Crystal & Space group & experimental value & Functional & Result \\
\hline
GaBr$_3$ & P2$_1$/c, monoclinic & - & r2SCAN+rVV10 & a 8.793 angstrom; cell length b 5.536 angstrom; cell length c 10.900 angstrom; angle between the a and c axes 107.80 degrees \\
Ga$_4$SnS$_7$ & Pc, monoclinic & a = 7.269, b = 6.361, c = 12.408 Å (293 K, X-ray diffraction, on the paper's own axes) & LDA & a 7.150 angstrom; cell length b 6.252 angstrom; cell length c 12.243 angstrom; angle between the a and c axes 107.01 degrees \\
YB$_4$ & P4/mbm, tetragonal & a = 7.09, c = 4.01 Å (tetragonal D1e) & vdW-DF-cx & a 7.093 angstrom; cell length c 4.006 angstrom \\
CaIrO$_3$ & Cmcm, orthorhombic & a = 3.147, b = 9.866, c = 7.302 Å (diffraction, on the paper's own axes) & vdW-DF2 & a 3.258 angstrom; cell length b 10.075 angstrom; cell length c 7.465 angstrom \\
chalcopyrite LiInTe$_2$ & - & a = 6.419, c = 12.486 Å (tetragonal) & revPBE+D3 & a 6.317 angstrom; cell length c 12.567 angstrom \\
SmBiW$_2$O$_9$ & Pnma, orthorhombic & a = 32.38, b = 5.664, c = 3.996 Å (293 K, diffraction, on the paper's own axes) & LDA & a 32.197 angstrom; cell length b 5.612 angstrom; cell length c 3.909 angstrom \\
half-Heusler GdPdBi & - & a = 6.691 Å (300 K, powder X-ray diffraction) & revPBE & a 6.829 angstrom \\
NbNi3 & Pmmn & a = 4.26, b = 5.116, c = 4.565 Å (diffraction, on the paper's own axes) & PBEsol & a 4.195 angstrom; cell length b 5.048 angstrom; cell length c 4.496 angstrom \\
Rh$_2$O$_3$ & R$\bar{3}$c, rhombohedral & a = 5.13, c = 13.85 Å (powder) & optB88-vdW & a 5.182 angstrom; cell length c 13.943 angstrom \\
Ti$_5$Ge$_3$ & P6$_3$/mcm, hexagonal & a = 7.556, c = 5.223 Å (polycrystal, powder XRD) & revTPSS & a 7.509 angstrom; cell length c 5.154 angstrom \\
KB6 & Pm-3m & a = 4.232 Å & r2SCAN-L & a 4.207 angstrom \\
skutterudite CeFe4P12 & - & a = 7.791 Å (single crystal, 300 K, synchrotron X-ray azimuthal scan) & r2SCAN & a 7.761 angstrom \\
LuNi & Pnma, orthorhombic & - & vdW-DF2 & a 7.016 angstrom; cell length b 4.198 angstrom; cell length c 5.427 angstrom \\
V5Ge3 & I4/mcm & a = 9.566, c = 4.841 Å (polycrystal, powder X-ray diffraction) & r2SCAN+rVV10 & a 9.552 angstrom; cell length c 4.806 angstrom \\
2H-WSe2 & P63/mmc & a = 3.282, c = 12.937 Å (2H) & OFR2 & a 3.292 angstrom; cell length c 13.347 angstrom \\
Si & - & a = 5.43 Å (298 K) & vdW-DF2 & a 5.537 angstrom \\